| formula | symmetry | case | functional | remark | result | experimental value |
|---|---|---|---|---|---|---|
| germanium disulfide-II | - | - | DFT-LDA | - | volume per atom 22.0 A^3/atom | volume 22.88 Å³/atom (diffraction) |
| orthorhombic MnRb₂S₂ | #72 | keeping the Rb₂MnSe₂ lattice | rVV10 | - | net magnetization 1.00 μB per atom | - |
| Heusler GaMnCo₂ | - | 4 GPa | GGA-PBE | - | volume per atom 11.5 A^3/atom | - |
| BaTiO3 | Amm2 | -1.6% biaxial strain in the (001) plane | GGA-PBE | - | volume per atom 13.2 A^3/atom | unstrained BaTiO3 (Amm2): volume 12.87 Å³/atom (diffraction) |
| cubic PdCo | #221 | keeping the CoFe lattice | r2SCAN+rVV10 | - | bulk elastic modulus 341 GPa | - |
| FeB-type titanium monoboride | - | under biaxial strain of +0.5% in the (001) plane | PET-OMat-S (machine-learned potential) | - | energy relative to the unstrained structure 0.774 meV atom⁻¹; average in-plane stress (σ_xx + σ_yy)/2 (tensile > 0) 2.296 GPa | - |
| orthorhombic AlCuSiSe₄ | #39 | - | r²SCAN | doubtful: it includes the strain energy of another functional's geometry | total energy with respect to the I4̄-ordered phase 118.5 meV atom⁻¹ | - |
| hexagonal Sn₂CoLi₆ | #189 | keeping the Li₆CoBi₂ lattice | GGA-PBEsol | - | spin polarization near the Fermi level -62.40 %; largest atomic spin magnetic moment 1.429 μ_B | - |
| monoclinic chromium(II) iodide | #4 | - | PBE+D3(BJ) | - | shortest Cr–neighbor distance in the first coordination shell 2.726 Å; maximum first-shell bond length around chromium 2.741 Å | - |
| Ca5Ga2As6 | Pbam | at 1 GPa | revTPSS | - | calculated band gap E_g 0.16 eV | - |
| 2H-tungsten disulfide | #194 | - | GFN1-xTB (tight binding) | doubtful: it relaxed to a cell whose proportions differ from the given one's by over 8% | single-crystal elastic constant C33 81.85 GPa; single-crystal elastic constant C44 12.39 GPa; Poisson's ratio ν_H in the Hill approximation 0.256 | - |
| Ga2Te5 | I4/m | - | RPBE | - | volume per atom 37.9 A^3/atom | - |
| monoclinic NbTaN | #8 | - | GGA-PBEsol | - | volume per atom 13.1 A^3/atom | - |
| double perovskite ReBa₂LiO₆ | - | - | GGA-PBEsol | - | Poisson's ratio ν_H in the Hill approximation 0.280; longitudinal wave speed c_L in a polycrystal 4.740 km s⁻¹; aggregate shear-wave velocity V_S 2.622 km s⁻¹; elastic-constant Debye temperature T_D 369.3 K | - |
| monoclinic SnTi₂Pb₃O₉ | #8 | under biaxial strain of -0.75% in the (001) plane | GGA-PBE | - | maximum first-shell bond length around oxygen 2.068 Å; strain perpendicular to the (001) plane 0.432 % | - |
| 4H-zinc sulfide | - | under biaxial strain of +1.5% in the (0001) plane | HSE06@PBE | - | calculated band gap E_g 3.46 eV | unstrained ZnS (4H, P63mc): band gap 3.85 eV |
| orthorhombic SnAg₈Se₆ | #31 | under biaxial strain of -1.5% in the (001) plane | PET-MAD-S 1.6 (machine-learned potential) | - | energy relative to the unstrained structure 1.428 meV atom⁻¹; average in-plane stress (σ_xx + σ_yy)/2 (tensile > 0) -0.629 GPa | - |
| cubic Mn₈CN | #225 | - | MACE-MPA-0 (machine-learned potential) | without LO-TO splitting | maximum zone-center phonon frequency (no LO-TO splitting) 667 cm⁻¹ | - |
| rhombohedral ZnK₄P₂ | #166 | under +4.5% shear between [0001] and [11̄00] | DFT-LDA | - | calculated direct band gap 0.885 eV | - |
| tetragonal GaMn₆Ge | #123 | - | GGA-PBEsol | - | calculated band gap E_g 0.00 eV | - |
| tetragonal Mn₂CuScS₄ | #123 | - | SCAN | - | calculated band gap E_g 0.00 eV | - |
| cubic potassium iodide | #221 | under biaxial strain of +2.4% in the (110) plane, other dimensions fixed | GGA-PBEsol | - | total (electronic + ionic) dielectric constant 11.5 | unstrained KI (Fm-3m): static permittivity 5 (single crystal, 293 K, at 1 MHz) |
| Mn6InZnN2 | P4/mmm | - | SevenNet-0 (machine-learned potential) | - | G_H 49.05 GPa; E_Hill 118.8 GPa; single-crystal elastic constant C11 158.8 GPa; single-crystal elastic constant C12 32.00 GPa; single-crystal elastic constant C13 22.13 GPa; single-crystal elastic constant C33 146.3 GPa | - |
| PtNi2TeO6 | R3 | - | GGA-PBE | - | single-crystal elastic constant C44 60.58 GPa; largest atomic spin magnetic moment 1.545 μ_B; Poisson's ratio ν_H in the Hill approximation 0.354; longitudinal wave speed c_L in a polycrystal 5.186 km s⁻¹; aggregate shear-wave velocity V_S 2.466 km s⁻¹; elastic-constant Debye temperature T_D 365.4 K | - |